First-principles data

We ran DFT-LDA on Ba2ScBiO6 (space group P4/mmm) (P4/mmm order with 67% unlike pairs) and found that its calculated VBM–CBM gap is 0.6 eV.
When C2CuRb (space group P42/mmc, No. 131) is calculated with r2SCAN meta-GGA, the calculated smallest direct gap is 2.050 eV.
We ran HSEsol on AlAs2In5P4 (space group P3m1, No. 156) (+1% equibiaxial strain in (11-20)) and found that its calculated VBM–CBM gap is 0.8 eV.
When ordered Cd0.4Zn0.6Te (space group I-4m2, No. 119) is calculated with Stillinger-Weber (force field), the Hill-averaged shear modulus G_H is 20.06 GPa, the Hill Young's modulus E_H is 52.88 GPa, the C11 is 83.02 GPa, the C12 is 29.13 GPa, the C13 is 36.25 GPa and the C33 is 67.70 GPa.
We ran HSE06 hybrid DFT on Ag3PO4 (silver orthophosphate) (space group P-43m, No. 215) and found that its calculated VBM–CBM gap is 1.4 eV.
When BaWO4 (I41/a) is measured, the bulk modulus is 52 GPa (scheelite, 300 K, powder x-ray diffraction under pressure). We ran GGA-PBEsol on tetragonal barium tungstate (initial space group C2/c) (remark: doubtful: a label or description may not fit the structure that was computed) and found that its bulk elastic modulus is 63 GPa.
Experimentally, RuTa (P4/mmm) has a volume of 15.79 Å³/atom (diffraction). We ran DFT-LDA on RuTa (space group P4/mmm, No. 123) and found that its cell volume per atom is 15 Å^3/atom.
We ran HSE06 hybrid DFT on BaFeS2O8 (space group P-3m1) (+0.75% uniaxial strain along [0001]) and found that its cell volume per atom is 15 Å^3/atom.
When VTi2S2Se4 (space group P3m1) (on the lattice of TaTi2S2Se4) is calculated with DFT-LDA, the D(E) averaged from about 0.2 eV below to about 0.2 eV above E_F is 0.474 states/eV per atom, the spin polarization near the Fermi level is -33.67 % and the maximum local spin moment is 0.710 μ_B.
We ran r2SCAN meta-GGA on CaGa4O7 (space group C2/c, No. 15) (+0.8% [100] uniaxial strain) and found that its longest center-to-vertex distance in the Ca coordination polyhedron is 2.371 Å and its mean ε_trans is -0.252 %.
We ran HSE06+D3(BJ) on Mg2In2Se3Te2 (space group P-3m1) and found that its calculated smallest direct gap is 2.186 eV.
We ran HSE06+D3(BJ) on C20H10N4S2 (space group P-1, No. 2) and found that its calculated smallest direct gap is 1.373 eV and its hole eff. mass (directional harmonic avg.) is 4.969 m_0.
Experiment gives PbHfO3 (Pbam) at ambient pressure a volume of 14.10 Å³/atom (100 K, diffraction). When PbHfO3 (lead hafnate) (space group I4/m, No. 87) (at 5 GPa) is calculated with PET-MAD-S 1.6 (machine-learned potential), the cell volume per atom is 15 Å^3/atom.
We ran HLE17 on HgS4SnZn2 (space group I-42m, No. 121) and found that its hole eff. mass (directional harmonic avg.) is 1.680 m_0.
We ran GGA-PBEsol on NaC9H7O7 (space group P-1) (-1.5% uniaxial strain along [001], other dimensions held) (remark: doubtful: the cell isn't fully relaxed) and found that its calculated smallest direct gap is 3.367 eV.
We ran GGA-PBEsol on AgCo2Cu4Ni (space group Pmm2, No. 25) and found that its net magnetization is 0.5 Bohr magnetons per atom.
We ran DFT-LDA on CH7F5N6O2S (space group P-1, No. 2) (at 2 GPa) and found that its calculated smallest direct gap is 3.068 eV.
When Nb2NiTaW4 (space group C2/m, No. 12) (-2% equibiaxial strain in (001)) is calculated with vdW-DF3-opt2, the D(E) averaged from about 0.2 eV below to about 0.2 eV above E_F is 0.785 states/eV per atom.
When Hg2MgPb2Te5 (space group Imm2, No. 44) is calculated with HSE06 hybrid DFT, the calculated smallest direct gap is 1.245 eV.
When Ca4Rh2Au2CN (space group I4/mmm) is calculated with OFR2, the calculated VBM–CBM gap is 0.0 eV.
When Ag2CdS3SiTe (space group Cm, No. 8) is calculated with GGA-PBEsol, the cell volume per atom is 23 Å^3/atom.
When Mg3N4PbSr (space group P1, No. 1) (Cm ordering, 46% unlike pairs) is calculated with HSE06 hybrid DFT, the lattice parameter a is 12.14 Å, the b is 3.486 Å, the c is 8.597 Å, the mass per unit volume is 5.371 g/cm³ and the mean nearest-neighbour distance is 2.143 Å.
As measured, MnS2 (pyrite, Pa-3) has an ordered moment of 5 μB (for Mn). We ran HSE06 hybrid DFT on MnS2 (manganese disulfide) (space group R-3m, No. 166) and found that its maximum local spin moment is 3.386 μ_B.
We ran r²SCAN+SOC on Pb2RuTaO6 (space group P4/mmm) (at 10 GPa) and found that its D(E) averaged from about 0.2 eV below to about 0.2 eV above E_F is 0.207 states/eV per atom, its maximum local spin moment is 0.769 μ_B and its largest single-atom μ_orb (magnitude) is 0.025 μ_B.